rev-vdW-DF2 run on h-BN (P63/mmc), -2% biaxial strain in the (0001) plane finished: volume per atom = 9 Å³ per atom; vs lab value: unstrained BN (P63/mmc): volume 9.04 Å³/atom (diffraction)
PBE+U run on ScCrO3 (R3c) finished: volume per atom = 11 Å³ per atom
vdW-DF-cx run on wurtzite BeTe (P63mc), (0001) plane strained biaxially by -0.75% finished: volume per atom = 22 Å³ per atom
DFT (PBEsol) run on ordered Ca0.5Sr0.5SnSe3 (Fm-3m) finished: volume per atom = 29 Å³ per atom
DFT (r2SCAN) run on Al1 Cu6 Ge1 (Pmm2), (100) plane strained biaxially by -2% finished: volume per atom = 12 Å³ per atom
PET-OMAD-S (machine-learned potential) run on Ga4 N2 P1 Sb1 (I-42m) finished: volume per atom = 17 Å³ per atom
PET-OMat-S+D3(BJ) (machine-learned potential) run on ordered Cd0.5Hg0.5S (P3m1) finished: volume per atom = 26 Å³ per atom
DFT-LDA run on Al1 Ni2 P1 Ti2 (R3m) finished: volume per atom = 14 Å³ per atom
PBE+D3 run on monoclinic InSe (remark: doubtful: it relaxed to a cell whose proportions differ from the given one's by over 8%) finished: volume per atom = 28 Å³ per atom
DFT (r2SCAN) run on Cu1 Zr3 (Pm-3m) finished: volume per atom = 20 Å³ per atom
PET-MAD-S 1.6 (machine-learned potential) run on ordered Zn0.25Cd0.75S (P-43m), P-42m configuration finished: volume per atom = 24 Å³ per atom
PBE+D3(BJ) run on TaMoSe4 (P-6m2) finished: volume per atom = 21 Å³ per atom
DFT-LDA run on δ-TiH2 (Fm-3m), +2.4% uniaxial strain along [111] finished: volume per atom = 7 Å³ per atom; vs lab value: unstrained TiH2 (Fm-3m): volume 7.42 Å³/atom (diffraction)
DFT (r2SCAN) run on Cd2 Mg1 S3 (P63mc), (10-10) plane strained biaxially by +1% finished: volume per atom = 25 Å³ per atom
PBE+D3(BJ) run on ordered HgSe0.75S0.25 (P-43m), (001) plane strained biaxially by -2.4% finished: volume per atom = 28 Å³ per atom
DFT (PBEsol) run on W2GeSi3 (Amm2), -1.5% biaxial strain in the (100) plane finished: volume per atom = 13 Å³ per atom
DFT (PBEsol) run on As2 Cd1 O6 (P-31m), (0001) plane strained biaxially by +0.75% finished: volume per atom = 11 Å³ per atom; vs lab value: unstrained As2 Cd1 O6 (P-31m): volume 10.91 Å³/atom (293 K, diffraction)
MACE-MPA-0 (machine-learned potential) run on Ba2 Fe1 I6 (Fm-3m) finished: volume per atom = 39 Å³ per atom
PET-OMat-S (machine-learned potential) run on osbornite (TiN), at a pressure of 12 GPa finished: volume per atom = 9 Å³ per atom; vs lab value: TiN (Fm-3m) at ambient pressure: volume 9.51 Å³/atom (diffraction)
SevenNet-l3i5 (machine-learned potential) run on Ca3Ag2 (P4/mbm) finished: volume per atom = 29 Å³ per atom
vdW-DF run on Ge-IV finished: volume per atom = 24 Å³ per atom; vs lab value: Ge (Fd-3m): volume 22.64 Å³/atom (298 K, diffraction)
RPBE run on C1 Si1 (P-6m2) finished: volume per atom = 9 Å³ per atom; vs lab value: C1 Si1 (R3m): volume 10.35 Å³/atom (diffraction)
DFT (PBEsol) run on Co1 Fe1 Mn1 Sn1 (F-43m) finished: volume per atom = 13 Å³ per atom
DFT-LDA run on C3 Cr2 Nb2 Si1 (P3m1), (0001) plane strained biaxially by -1% finished: volume per atom = 11 Å³ per atom